At the DFT-r2SCAN level, LiAg24Sr7F48 (Cmm2) shows an E$_{form}$ of -2.02 eV per atom.
According to DFT-HSE06, NaAgBeSiS$_4$ (I$\bar{4}$) has a computed bandgap of 3.93 eV.
At the B3LYP level, BiRh$_{15}$(BO$_3$)$_{16}$ (R$\bar{3}$) shows a computed bandgap of 3.00 eV.
According to r2SCAN+rVV10, SnPBr (I41/a) has an E$_{form}$ of -0.38 eV per atom.
According to DFT-r2SCAN, Ti$_2$CoNiSb$_2$ (P$\bar{4}$m2) has a volume of 17.0 Å3/atom.
According to DFT-r2SCAN, NaBiSe2 (R-3m) has an electronic dielectric permittivity ε$_{el}$ (r2SCAN meta-GGA) of 9.29.
At the DFT-r2SCAN level, SrCaCoAlO5 (P212121) shows a decomposition energy ΔE$_d$ (compound minus competing phases) of 52 meV per atom.
At the DFT-r2SCAN level, CeSi$_2$ (P6/mmm) shows an E$_{form}$ of -0.67 eV per atom. When CeSi2 (I41/amd) is measured, the formation enthalpy is -50 kcal/mol, or -0.723 eV/atom (298 K).
According to DFT-r2SCAN, Sr$_{15}$SnW$_8$O$_{40}$ (P1) has a volume of 14.0 Å3/atom.
According to r2SCAN+rVV10, olivine-type Ca$_2$SiS$_4$ has a volume of 24.4 Å3/atom.
At the DFT-r2SCAN level, MgTiN2 (Fdd2) shows an E$_{form}$ of -1.53 eV per atom.
At the r2SCAN+U level, CaMn2O4 (Pbcm) shows a volume of 10.9 Å3/atom. Experiment gives CaMn2O4 (Pbcm) a volume of 10.89 Å³/atom (293 K, diffraction).
According to DFT-r2SCAN, Ti$_2$VCrBC$_3$ (Cmcm) has a computed bandgap of 0.00 eV.
According to RPBE, Co$_2$Pt$_7$ (0001) (P$\bar{3}$1m) (slab: large) has an E$_{ads}$(H) from RPBE of -0.03 eV, a *CO adsorption energy ΔE from RPBE of -0.97 eV and an E$_{ads}$(H) − E$_{ads}$(CO) (RPBE) of 0.94 eV.
According to r2SCAN+rVV10, KBa$_2$Mg$_2$Mn$_3$As$_5$ (P4/nmm) has an incompressibility of 44 GPa.
According to DFT-r2SCAN, Ba$_{11}$Au$_{12}$Bi$_{12}$ (10$\bar{1}$0) (P6$_3$22) has a specific surface energy of 0.56 J m-2.
According to DFT-r2SCAN, CsCl-type MgPd (Pm-3m) has a computed bandgap of 0.00 eV.
According to RPBE, CuSb (10$\bar{1}$0) (P6$_3$/mmc) has an E$_{ads}$(O) from RPBE of 1.56 eV.
At the DFT-r2SCAN level, half-Heusler TiIrAs (F-43m) shows an incompressibility of 185 GPa.
At the r2SCAN+U level, wulfenite (PbMoO4) (I41/a) shows a net spin moment of 0.00 μB/atom.
According to DFT-r2SCAN, the (001) surface of Ba3Nb9O14Br (P4mm) has a specific surface energy of 0.16 J m-2.
At the DFT-r2SCAN level, Mg$_2$Pt$_2$SbTe (P$\bar{4}$m2) shows an E$_{form}$ of -0.78 eV per atom.
According to rev-vdW-DF2, ordered InSe$_{0.5}$S$_{0.5}$ (P3m1) has a mass per unit volume of 4.32 g/cm^3 and a decomposition energy ΔE$_d$ (compound minus competing phases) of 113 meV per atom.
According to DFT-r2SCAN, the (001) surface of AgIr(SO4)2 (C2/m) (remark: may be polar) has a specific surface energy of 0.85 J m-2.